monoclinic C24H16 (P2_1, no. 4), external pressure of 4 GPa | HISS | calculated band gap: 1.1 eV [expt.: C24H16 (P21): optical gap 2.21 eV (film, UV-vis absorption onset)]
monoclinic C12H20CoN2O12 (C2/m, no. 12), external pressure of 2 GPa | rVV10 | largest spin moment on one atom: 2.600 μB
hexagonal V2MoCrN4 (P-6m2, no. 187) | HSE06 hybrid DFT | calculated band gap: 0.0 eV
SnSi6C2Ge5 (R3m), at 1.5 GPa | r2SCAN meta-GGA | lattice constant a: 3.743 Å | lattice constant c: 64.47 Å | density: 4.295 g/cm³ | mean distance to the nearest neighbour: 2.192 Å | shortest distance from Si to its first shell of neighbours: 1.881 Å | longest distance from Si to its first shell of neighbours: 2.376 Å
monoclinic CsCrP2S7 (C2, no. 5) | SevenNet-l3i5 (machine-learned potential) | volume: 28 Å³ per atom [expt.: volume 24.93 Å³/atom (290 K, diffraction)]
monoclinic Ag2In5 (C2/m, no. 12) | HSE06 hybrid DFT | volume: 23 Å³ per atom
rhombohedral ZnCd4S3Se2 (R3m, no. 160) | DFT (PBEsol) | energy of formation: -0.6 eV per atom
trigonal TiCuB (P-3m1, no. 164) | LAK | density of states within about 0.2 eV of the Fermi level: 0.430 states/eV per atom
monoclinic Au8Ba2Bi3Sb (Pm, no. 6) | PET-MAD-S 1.6 (machine-learned potential) (remark: doubtful: it relaxed to a cell whose proportions differ from the given one's by over 8%) | energy of formation: -0.3 eV per atom
InGa7Te3Se5 (P3m1), +3% biaxial strain in the (0001) plane, other dimensions held | GW (G0W0@r²SCAN) | calculated smallest direct gap: 0.910 eV
tetragonal La2MoO6 (I-42m, no. 121), external pressure of 3 GPa | PET-OMAD-S (machine-learned potential) | volume: 16 Å³ per atom [expt.: La2MoO6 (I-42m) at ambient pressure: volume 14.85 Å³/atom (diffraction)]
tetragonal FeTl3 (P4_2/mnm, no. 136) | r²SCAN+SOC | density of states within about 0.4 eV of the Fermi level: 0.528 states/eV per atom | largest spin moment on one atom: 2.915 μB | largest orbital moment on one atom, in size: 0.106 μB
ScZn3AlO6 (R3m) | MACE-MPA-0 (machine-learned potential) | volume: 12 Å³ per atom
orthorhombic MoCu5 (Cmmm, no. 65), same cell size and shape as MoIr5 | r2SCAN meta-GGA | density of states within about 0.2 eV of the Fermi level: 1.015 states/eV per atom
Ba3Ga2Ge2 (Immm), +2.4% biaxial strain in the (001) plane | r2SCAN meta-GGA | longest distance from Ge to its first shell of neighbours: 2.628 Å | strain normal to the (001) plane: -1.481 %
ZrRu5Si4 (P4/mmm) | optB88-vdW | density of states within about 0.2 eV of the Fermi level: 0.421 states/eV per atom